Calculated properties

At the r²SCAN level, CaTaNbO$_{4}$ [Pmc2$_{1}$] (carriers: electrons, per-atom: 0.05) shows a superconducting critical temperature T$_{c}$ with 0.05 added electrons per atom in r2SCAN of 3.5 K, a r2SCAN-based critical temperature for superconductivity in anisotropic theory under n-type doping of 0.05 electrons per atom of 3.5 K, an electron-phonon coupling strength calculated with r2SCAN for 0.05 added electrons per atom of 0.58 and a r2SCAN logarithmically averaged phonon energy ħω_log with 0.05 added electrons per atom of 17.8 meV.

According to GGA-PBEsol, TaNi$_{2}$B$_{2}$ [I4/mmm] has a compression modulus of 301 GPa.

At the r2SCAN+rVV10 level, Ga$_{2}$SnTe [I$\bar{4}$2d] shows a calculated lowest direct bandgap of 0.35 eV.

At the r2SCAN+rVV10 level, CdAlSbSe [R3m] (temperature: 300) shows a r2SCAN Boltzmann-transport lattice thermal conductivity κ$_{l}$ along the best-conducting direction at room temperature of 9.32 W/mK, a lattice contribution to the thermal conductivity at room temperature (directional average, single isotope per element, r2SCAN + BTE) of 8.89 W/mK, a r2SCAN BTE 4ph share of heat-carrying phonon scattering at room temperature of 19.6 %, a phonon mean free path at 50% cumulative lattice thermal conductivity at room temperature (BTE, r2SCAN) of 68.5 nm, a BTE-calculated LTC along the a axis at room temperature using r2SCAN of 9.32 W/mK and a lattice thermal conductivity along the b axis at room temperature (BTE, r2SCAN) of 9.32 W/mK.

At the r2SCAN+rVV10 level, BaPt [P6$_{3}$/mmc] shows a net magnetization of 0.00 Bohr magnetons per atom.

At the DD-r2SCANH with spin-orbit coupling level, chalcopyrite AgGaSe2 [I-42d] shows a calculated E$_{g}$ of 1.57 eV. Measurements on it find a band gap of 1.83 eV.

According to r2SCAN+U with independent particles and r2SCAN+U's gap, LiPdCrO$_{4}$ [Imma] (gap: own, wavelength: 589, thickness: 200) has a polarization anisotropy of the absorption onset of 0.05 eV, an absorption coefficient at 589 nm of 15.11 per μm, a maximum theoretical power conversion efficiency (PCE) of a solar absorber layer 200 nm thick of 19.4 % and an ε$_{∞}$ (IPA) of 7.22.

At the r²SCAN level, Al$_{3}$AsS$_{6}$ [P6$_{3}$] shows an atomic volume of 24.8 A^3/atom.

According to HSE, Al$_{4}$BiSb$_{3}$ [R3m] has a calculated lowest direct bandgap of 1.44 eV.

According to r2SCAN+rVV10, TiGeO4 [Cmmm] has a compression modulus of 247 GPa.

According to GGA-PBEsol, KZnGa$_{3}$P$_{4}$ [R3m] has a compression modulus of 59 GPa.

At the r2SCAN, from the optical spectrum level, Sc3InO2 [Pmmn] shows a free-carrier plasma energy of 1.73 eV.